Formula & Symmetry & System & Theory & Remark & Result & experimental value \\
\hline
TaO & R$\bar{3}$m, #166 & under 4 GPa pressure & PBEsol+SOC & - & DOS near E$_F$ (about ±0.2 eV) 0.427 states/eV per atom; mean magnitude of the group velocity on the Fermi surface 7.511 10⁵ m/s & - \\
Tl$_2$PtF$_6$ & Fm$\bar{3}$m, #225 & - & DFT-r2SCAN & - & V/N 17.3 Å^3/atom & - \\
B3 MgTe & - & - & DFT-r2SCAN & - & V/N 33.7 Å^3/atom & MgTe (P63mc): volume = 32.42 Å³/atom (diffraction) \\
Ta$_2$GeB & P6$_3$/mmc, #194 & - & PET-OMat-S (machine-learned potential) & - & shear modulus (VRH average) 105.6 GPa; Hill Young's modulus E$_H$ 266.5 GPa; C11 270.1 GPa; C12 101.2 GPa; C13 157.5 GPa; C33 341.8 GPa & - \\
CGe$_3$Si & Imm2, #44 & - & DFT-r2SCAN & - & D$_{calc}$ 4.876 g cm⁻³; nearest-neighbor distance averaged over all atoms 2.202 Å; a-axis length 3.656 Å; cell parameter along the b axis 3.659 Å; lattice constant c 26.27 Å; ⟨d⟩ from the C site to its 4 NNs 2.122 Å & - \\
TiNbRu2 & P4/mmm & +3.6% shear strain between [100] and [001] & HSE12 & without LO-TO splitting & highest Γ-point phonon frequency 276 1/cm & - \\
RbTlHfF$_6$ & P312, #149 & constrained to the CsTlHfF$_6$ lattice & DFT (LDA) & - & theoretical direct gap E$_g$,dir 5.007 eV & - \\
BiAlSb$_2$S$_6$ & R3m, #160 & - & PET-OMAD-S+D3(BJ) (machine-learned potential) & without LO-TO splitting & highest Γ-point phonon frequency 380 1/cm & - \\